First-principles data

Crystal; Space group; Case; Theory; Remark; Result; measured
HfSi3CGe3; R3m; -; GFN1-xTB (tight binding); -; cell volume per atom 21.0 Å3/atom; -
Sr2SiO4; Fddd; -; r²SCAN; -; "cell length a 6.404 Å; cell length b 10.19 Å; lattice parameter c 12.96 Å; density ρ 4.200 g/cm^3; average distance from each atom to its closest neighbor 1.882 Å"; Sr2SiO4 (phase not stated): density = 4.5 g/cm³
AlAuRuMn; F-43m; -; r²SCAN; -; heat of formation -0.38 eV/atom; -
CaNaSb; F-43m; -; LDA; -; calculated bandgap energy 1.60 eV; -
GaAgCl3Br; P1; -; r2SCAN+D3(BJ)-ATM; doubtful: it includes the strain energy of another functional's geometry; heat of formation -1.11 eV/atom; -
ZnCd3STe3; P3m1; -; BEEF-vdW; -; heat of formation -0.48 eV/atom; -
Ga4ZnP4S; R3m; +1.5% biaxial strain in the (11-20) plane; optB88-vdW; -; calculated bandgap energy 1.41 eV; -
ZrVI6; P-31m; at 8 GPa; HSE06+D3(BJ); not the ground state; largest atomic spin magnetic moment 2.493 Bohr magnetons; -
CdZn3Ca2Se2Te4; C2; -; SCAN; doubtful: it includes the strain energy of another functional's geometry; heat of formation -0.89 eV/atom; -
c-BAs; -; -0.8% uniaxial strain along [110]; GFN1-xTB (tight binding); without LO-TO splitting; highest-frequency Γ mode without LO–TO splitting 712 cm⁻¹; unstrained BAs (zinc blende, F-43m): highest zone-centre phonon = 697.7 cm⁻¹ (single crystal, Raman spectroscopy)
GaAlCu4S6; Cm; +2.4% biaxial strain in the (001) plane; PET-OMAD-S (machine-learned potential); -; "E(ε) − E(0) 9.294 meV/atom; half-trace of the in-plane stress tensor (compression negative) 3.435 GPa"; -
PtMn2W; P4/mmm; -; PBEsol; -; "C12 228.6 GPa; C13 220.8 GPa; C33 408.5 GPa; C44 219.9 GPa; largest atomic spin magnetic moment 1.143 Bohr magnetons; Poisson's ratio (Voigt–Reuss–Hill average) 0.269"; -
In4TiN5; I-4m2; -; PET-MAD-S 1.6 (machine-learned potential); without LO-TO splitting; highest-frequency Γ mode without LO–TO splitting 609 cm⁻¹; -
AuCsF6; R-3m; -; PBE0-1/3+SOC; -; calculated bandgap energy 6.46 eV; -
ScGeTe; P4/nmm; -; r²SCAN; doubtful: it includes the strain energy of another functional's geometry; heat of formation -0.86 eV/atom; -
ZnHgMg2Se4; R3m; -; PET-MAD-S 1.6 (machine-learned potential); -; "C44 15.80 GPa; Poisson's ratio (Voigt–Reuss–Hill average) 0.341; polycrystalline longitudinal sound velocity 3.819 km/s; isotropic aggregate VS 1.875 km/s; elastic Debye temperature θD 210.9 K"; -
Ag2RhTi; I4/mmm; at 4.5 GPa; rev-vdW-DF2; without LO-TO splitting; highest-frequency Γ mode without LO–TO splitting 240 cm⁻¹; -
ordered GaP0.2As0.8; I-4m2; +1.6% biaxial strain in the (001) plane; GFN1-xTB (tight binding); -; cell volume per atom 24.1 Å3/atom; -
Zr2TiMnAl3; P6mm; -; mBEEF; doubtful; net spin moment 0.30 μ_B/atom; -
In2Ga2Te3Se3; Cm; -; r2SCAN+D3(BJ); -; "density ρ 5.699 g/cm^3; average distance from each atom to its closest neighbor 2.571 Å; cell length a 21.00 Å; cell length b 4.064 Å; lattice parameter c 6.791 Å; β (conventional cell) 96.10 degrees"; -
stannite Cu2ZnGeS4; I-42m; +2.4% uniaxial strain along [001]; HSE06; -; minimum optical phonon frequency ω_min at the Γ point (imaginary modes negative) 82.41 cm⁻¹; -
ZnAg2GeSe4; I-4; -; r²SCAN; -; heat of formation -0.40 eV/atom; -
La2AsTe; P4/mmm; -; AM05; -; "near-Fermi-level density of states (DOS, window half-width ≈ 0.2 eV) 0.441 states/eV per atom; avg. Fermi velocity vF 6.082 10⁵ m/s"; -
ordered Cs1.5Rb0.5Te; P-4m2; at 0.5 GPa; r2SCAN+D3(BJ)-ATM; -; "minimum optical phonon frequency ω_min at the Γ point (imaginary modes negative) 35.65 cm⁻¹; average high-frequency dielectric constant 3.348; polarization-averaged long-wavelength refractive index 1.830; linear birefringence (e-ray index minus o-ray index) 0.001"; -
NaGeP; P63mc; -; HSE06; -; calculated min. direct gap 1.973 eV; -
AlGa2InP4; Pm; -; vdW-DF2; -; heat of formation -0.46 eV/atom; -
Y2SrO4; Cmcm; on the lattice of SrSc2O4; HSE06; -; calculated min. direct gap 4.624 eV; unstrained Y2SrO4 (Pnma): band gap = 6.1 eV (vacuum-ultraviolet reflectance)
Mg2CdNi3Zn2; Immm; -; PBEsol; without LO-TO splitting; highest-frequency Γ mode without LO–TO splitting 314 cm⁻¹; -
Mg2HfO4; C2/m; -2.25% biaxial strain in the (100) plane; SevenNet-l3i5 (machine-learned potential); -; cell volume per atom 12.8 Å3/atom; -
Hf2CN; Pmmn; -; WC; -; near-Fermi-level density of states (DOS, window half-width ≈ 0.2 eV) 0.190 states/eV per atom; -
La2SiO5; I41/amd; -; r²SCAN; doubtful; hole eff. mass (directional harmonic avg.) 3.175 m0; -
Pt2YCa; C2; -; PBEsol; -; near-Fermi-level density of states (DOS, window half-width ≈ 0.4 eV) 0.454 states/eV per atom; -